DFT results

[HSE06] Heusler InAg2Li: calculated band gap = 0.00 eV
[r2SCAN] ordered ZrNbSn0.25Ge0.75 (space group No. 38): calculated band gap = 0.00 eV
[r2SCAN] KTaO3 (space group Pm-3m), +1.2% shear strain between [110] and [001]: calculated band gap = 2.60 eV; vs lab value: unstrained KTaO3 (perovskite, Pm-3m): band gap = 3.6 eV
[PBEsol] LiNb3O8 (space group C2/c): calculated band gap = 2.93 eV; vs lab value: LiNb3O8 (P21/c): band gap = 3.71 eV (powder, diffuse reflectance)
[HSE06] BiCsSTe (space group No. 160): calculated band gap = 1.86 eV
[v2-sregTM] Ag2SrGeS4 (space group No. 23): calculated band gap = 0.69 eV; vs lab value: Ag2SrGeS4 (tetragonal Ag2BaGeS4 type, I-42m): band gap = 1.73 eV (powder, diffuse reflectance)
[HSE06] AuBa2P (space group No. 166): calculated band gap = 1.13 eV
[LDA] AlInAgZr (space group No. 47), lattice parameters set to ZrZnInAl values: calculated band gap = 0.00 eV
[HSE06] InGaSb2 (space group P4/nmm): calculated band gap = 0.00 eV; vs lab value: Ga0.5In0.5Sb (alloy, F-43m): band gap = 0.34 eV
[r2SCAN] Cs4Cu4Te3Se (space group Cm), -4.5% uniaxial strain along [100], other dimensions held: calculated band gap = 1.73 eV
[r2SCAN+SOC] Ba2Au (space group P-3m1), +4.5% shear strain between [11-20] and [0001]: calculated band gap = 0.00 eV
[WC] CaAlIn (space group I4/mmm): calculated band gap = 0.00 eV
[GW (G0W0 from r2SCAN)] InGa3NP2As (space group Pmm2), +3% biaxial strain in the (001) plane: calculated band gap = 0.73 eV
[r2SCAN] CrTa3 (space group No. 123), +2% (100) biaxial strain: calculated band gap = 0.00 eV
[r2SCAN] rhombohedral BiBa2SbO6, -1% (0001) biaxial strain: calculated band gap = 2.34 eV
[HSE06] Nb2TiCN2 (space group No. 139): calculated band gap = 0.00 eV
[r2SCAN] Sn3S4Se2 (space group No. 156): calculated band gap = 1.18 eV
[r2SCAN+rVV10] Ag2Cu3Ir (space group No. 164): calculated band gap = 0.00 eV
[DD-r2SCANH] BeZnSe2 (space group No. 122): calculated band gap = 4.08 eV
[optB86b-vdW] ZrSe5 (space group No. 63), under uniaxial strain of -2.4% in the [001] direction: calculated band gap = 0.00 eV
[r2SCANh+SOC] HP-Bi2O3 (space group P31c), -1.6% biaxial strain in the (10-10) plane: calculated band gap = 2.65 eV; vs lab value: Bi2O3 (phase not stated): band gap = 2.8 eV (n-type)
[HSE06] ordered BaHf0.5Ti0.5RhP2 (space group No. 21): calculated band gap = 0.00 eV
[r2SCAN] ordered HfTa0.5Nb0.5N2 (space group No. 156): calculated band gap = 0.00 eV
[PBEsol] AgLu3O6 (space group No. 10): calculated band gap = 0.91 eV
[HSE06] Zn3MgCsSb3 (space group No. 25): calculated band gap = 0.00 eV
[r2SCAN] HfSSe (space group No. 156), +2% (0001) biaxial strain: calculated band gap = 0.99 eV
[HISS] SrCa2F6 (space group P-31m), -0.8% biaxial strain in the (0001) plane: calculated band gap = 10.06 eV
[HSE06] CdZnGeSe4 (space group No. 82): calculated band gap = 2.50 eV
[evGW@r2SCAN] MgCd3SeS3 (space group Amm2): calculated band gap = 2.63 eV
[TASK] Zn2SCl2 (space group No. 164): calculated band gap = 2.71 eV
[WC] GeZrSnO6 (space group No. 8): calculated band gap = 1.85 eV
[revM06] MgSc2O4 (space group Fd-3m): calculated band gap = 7.84 eV